Calculated properties

According to DFT-LDA, SrScNiAs2 (I-4m2) has a computed band gap of 0.0 eV. At the r²SCAN level, HgZnBeTe3 (Cc) shows a lowest optical phonon at the zone centre (negative if imaginary) of 32.09 cm⁻¹. Experimentally, unstrained CuAlS2 (chalcopyrite, I-42d) has a refractive index of 2.4. At the GGA-PBEsol level, CuAlS2 (P63/mmc) (+1.2% uniaxial strain along [11-20]) shows a lowest optical phonon at the zone centre (negative if imaginary) of 22.53 cm⁻¹, a mean electronic relative permittivity of 7.037 and a long-wavelength refractive index (mean over directions) of 2.653. At the rSCAN level, PtBa2O4 (Cmmm) shows a computed band gap of 0.7 eV. At the GGA-PBEsol level, In3Pd2 (P-3m1) (+1% uniaxial strain along [11-20]) (remark: doubtful: the k-mesh, or the interpolation on it, may be too coarse; without LO-TO splitting) shows a highest zone-center phonon of 181 cm⁻¹. According to SCAN, ordered Cs0.5K0.25Rb0.25CaSb (I4mm) (remark: doubtful: it includes the strain energy of another functional's geometry) has a formation energy of -0.9 eV per atom. At the GGA-PBEsol level, monoclinic NiP2 (C2/c) (-1.5% biaxial strain in the (010) plane) shows an energy relative to the unstrained cell of 5.770 meV/atom and a mean in-plane stress, positive in tension of -4.333 GPa. At the r²SCAN level, ordered CuGaTe1.5S0.5 (C2) shows a computed smallest direct gap of 0.770 eV. In the lab, MnBaPF (P4/nmm) shows a volume of 20.75 Å³/atom (293 K, diffraction). According to MACE-MPA-0 (machine-learned potential), MnBaPF (P4/nmm) (remark: doubtful: it relaxed to a cell whose proportions differ from the given one's by over 8%) has a volume of 20 Å³ per atom. According to DFT-LDA, GeBi2STe3 (R3m) (remark: doubtful: it includes the strain energy of another functional's geometry) has a formation energy of -0.2 eV per atom. According to r²SCAN, Au2In3Sb (P-4m2) has a phonon-limited resistivity at 300 K of 25 μΩ cm. According to PBEsol+DMFT, FeMn3Hf2 (R-3m) (+2% uniaxial strain along [0001], other dimensions held) has a largest lasting moment of a d shell in the paramagnet of 0.822 μB, a largest instantaneous moment of a d shell of 2.183 μB and a mass enhancement of the quasiparticles of 1.852.